As₂Se₃ (C2, monoclinic) | r2SCAN+rVV10 | volume 27 Å³/atom [experimental value: As2Se3 (P21/c): volume = 25.62 Å³/atom (diffraction)]
Mo2O6·H2O (Cc) | r2SCAN meta-GGA | volume 12 Å³/atom
Hg(SCN)₂ (C2/m, monoclinic) | r2SCAN meta-GGA | volume 21 Å³/atom [experimental value: volume = 20.12 Å³/atom (diffraction)]
CaYSn6 (Fm-3m) | r2SCAN meta-GGA | volume 26 Å³/atom
YSeCl (Pmmn, orthorhombic) | r2SCAN+rVV10 | volume 29 Å³/atom
hexagonal LiSrPO₄ (P6₃, hexagonal) | r2SCAN+rVV10 | volume 13 Å³/atom
Ir₂ZnAl intermetallic (Fm3̄m, cubic) | r2SCAN meta-GGA | volume 13 Å³/atom
La₃CdN (lanthanum cadmium nitride) (Pm3̄m, cubic) | r2SCAN+rVV10 | volume 27 Å³/atom
CrB-type HfAl | r2SCAN+rVV10 | volume 19 Å³/atom
hexagonal BaTiSe₃ | r2SCAN+rVV10 | volume 26 Å³/atom
Cd₂ScSbO₆ (R3, rhombohedral) | HSE06 hybrid DFT | volume 13 Å³/atom
matlockite PbClF | r2SCAN+rVV10 | volume 20 Å³/atom [experimental value: volume = 20.31 Å³/atom (diffraction)]